* NaBO2 (R-3c): DFT-r2SCAN V/N 11 Å³ per atom; vs measured: volume 11.08 Å³/atom (diffraction)
* ordered MoTe0.5S1.5 (P3m1), (01-13)-oriented surface: r2SCAN+rVV10 (remark: may be polar) surface energy γ 1.0 J m⁻²
* MgS (F-43m): r2SCANh calculated smallest direct gap 4.73 eV, ρ 2.07 g/cm^3, formation energy with respect to competing phases 32 meV/atom; vs measured: MgS (cubic, Fm-3m): density 2.68 g/cm³ (298 K)
* AlIr3Sc2 (Cmmm): DFT-r2SCAN enthalpy of formation -1.1 eV/atom
* wurtzite InP (P6_3mc): DFT-HSE06 net spin moment 0.0 Bohr magnetons per atom
* HfSeSi (P4/nmm): PBEsol with the coupling to phonons (remark: relaxed again to a c axis 11% shorter than its try's) electronic heat capacity coefficient γ_el 1.18 mJ/(mol K²)
* AlMn3Nb2 (P6_3/mmc): r2SCAN+rVV10, for the best-conducting or the mean polarisation (remark: above a zero of ε1 at 0.16 eV that is too damped to count) energy of the first plasmon for the polarisation of highest conductivity or averaged over polarisations 19.54 eV
* In2SnBi2 (C2/m): r2SCAN+rVV10 enthalpy of formation 0.1 eV/atom
* CoO6Sb2 (P-31m): DFT-r2SCAN modulus of elasticity in shear 65 GPa, Young's modulus 169 GPa
* Mn2O8Te3 (C2/c): Boltzmann equation in r2SCAN+U (remark: without scattering by spins) ratio of maximum to minimum directional lattice thermal conductivity at 300 K from the Boltzmann transport equation with r2SCAN+U 1.56, lowest directional κ_L at 300 K (r2SCAN+U, phonon BTE) 1.55 W m⁻¹ K⁻¹, r2SCAN+U direction-averaged lattice thermal conductivity κ_L at 300 K 1.90 W m⁻¹ K⁻¹
* Li5S4Y (Immm): r2SCAN+rVV10 net spin moment 0.0 Bohr magnetons per atom
* CuHg3Se4 (I-42m): DFT-r2SCAN ρ 7.60 g/cm^3, formation energy with respect to competing phases 27 meV/atom, total DOS at the Fermi energy 0.43 per eV per atom
* BaNd2S4 (I-42d): an independent-particle absorption spectrum (r2SCAN, shifted to HSE06's gap) (remark: 4f levels left out) calculated absorption onset offset E_onset − E_g 0.41 eV, double refraction for 589 nm light 0.033, refractive index n (λ = 589 nm) 2.74
* Pr3SbTe2 (C2/m): r2SCAN+rVV10, from the optical spectrum plasma frequency of the Drude term 4.27 eV
* Co2Ge2Np (I4/mmm): DFT-r2SCAN largest local moment 3.63 Bohr magnetons, volume magnetization μ_0M 0.00 T, absolute value of the spin polarization at E_F 0.00 %, magnetic energy difference ΔE = E_other − E_FM (lowest-energy other order) -87 meV per magnetic atom
* Sr6YAl(BO3)6 (R-3): DFT-HSE06 enthalpy of formation -3.0 eV/atom